| formula | symmetry | case | functional | theoretical band gap [eV] | experiment |
|---|---|---|---|---|---|
| fcc Ni | - | (110)-oriented surface, 7.3 Å film | PBEsol | 0.00 | bulk Ni (Fm-3m): band gap 0 eV (a metal, no gap) |
| MnNi4Ge | C2/m | - | HSEsol | 0.00 | - |
| Pt2Ni2CuRu3 | I4mm | - | PBEsol | 0.00 | - |
| BaCa2Mg | P4/mmm | (110)-oriented surface, 5.5 Å film | WC | 0.00 | - |
| Ca2Zn2SiGe | P-6m2 | (11-20)-oriented surface, 4.2 Å film | HSEsol | 0.40 | - |
| LiCaAs | Pnma | (001)-oriented surface, 11.8 Å film | HSE06 | 1.26 | - |
| HfTiV2N4 | R3m | (11-20)-oriented surface, 6.0 Å film | HSE06 | 0.00 | - |
| Sr4Ca3Au2 | C2/m | (010)-oriented surface, 6.2 Å film | HISS | 0.00 | - |
| CdSnSCl2 | Cmcm | sheet, 1 layer | HSE12s | 3.88 | bulk CdSnSCl2 (orthorhombic): band gap 2.87 eV |
| In2Al2GaP3S3 | Pmm2 | - | DD-RSH-CAM | 2.44 | - |
| SrMn2SiGe | Cmcm | - | AM05 | 0.00 | - |
| MgCd4O5 | I4/mmm | (110) surface, 6.9 Å film | HSE06 | 1.32 | - |
| Ca6La3AlGa2N3 | C2/m | - | r²SCAN | 0.00 | - |
| CaBiTeSeBr | C2/m | - | HSE06 | 2.17 | - |
| Mg3CdZn2Te6 | Cm | - | HSE06 | 2.02 | - |
| RhPt2Al3 | - | (110) film, about 8 Å thick, with Cu for the outermost Al | PBEsol | 0.00 | - |
| PdTl2Br6 | Fm-3m | - | HSE06 | 1.48 | - |
| Ca4Sn2N | I41/amd | (001)-oriented surface, 14.3 Å film | PBEsol | 0.00 | - |
| IrRh2Zn | I-4m2 | (100)-oriented surface, 7.6 Å film | PBEsol | 0.00 | - |
| BaRuRhP2 | I-4m2 | - | HSE06 | 0.00 | - |
| La2Cu4P3 | I-4m2 | - | r2SCAN+SOC | 0.00 | - |
| Sc4RhGa3 | P4/mmm | (110)-oriented surface, 7.0 Å film | PBEsol | 0.00 | - |
| Ca3Al2O6 | I4/mmm | (101) surface, 3.6 Å film | vdW-DF3-opt1 | 3.11 | - |
| K2NiF4-type Sr2SnO4 | I4/mmm | - | TASK | 4.57 | Sr2SnO4 (Cmce): optical gap 4.6 eV (roughly, at an unstated temperature, by optical absorption) |
| Hf2TaSi2 | - | (100) film, about 14 Å thick (on the ordered crystal's own axes), with Ti for the outermost Hf | HSE06 | 0.00 | - |
| LiTl2TiCl6 | - | slab cut parallel to the (10-10) plane, about 12 Å thick (on the ordered crystal's own axes), with F for the outermost Cl | PBEsol+DMFT | 0.67 | - |
| Hf2TaS4Se2 | C2/m | two-dimensional structure, 4 layers | SCAN+rVV10 | 0.00 | - |
| Hf2Zr3TiFeSe2 | Cm | - | HSE06 | 0.00 | - |
| Eu | P63/mmc | (10-11)-oriented surface, 11.6 Å film | HSE06 | 0.00 | bulk Eu (phase not stated): band gap 0 eV (metallic, no gap) |
| Ti4SnC2P | P-6m2 | - | HSE06 | 0.00 | - |
| In4AlGaP4Sb2 | Cm | - | HSE06@PBE | 1.12 | - |
| Ir6NiGa5 | - | slab cut parallel to the (001) plane, about 13 Å thick ({110} on the underlying cubic axes), with Al for the outermost Ga | HSE06 | 0.00 | - |